First-principles data

Compound, Symmetry, Case, Functional, Remark, Result, experiment
C4H10N2O4, Pccn, +2% biaxial strain in the (010) plane, MS0, -, computed band gap 5.8 eV, -
trigonal Cr3Co4Sn2, "P-3m1, no. 164", -, r2SCAN meta-GGA, not the ground state, net magnetic moment 1.1 μB/atom, -
4H-silver, -, -, MACE-MPA-0 (machine-learned potential), -, volume 18 Å³/atom, volume = 18.04 Å³/atom (diffraction)
monoclinic ordered CaAuGa1.5Al0.5, "Cm, no. 8", [100] axis strained uniaxially by +3.6%, MS-B86bl, -, density of states within about 0.2 eV of the Fermi level 0.285 states/eV per atom, -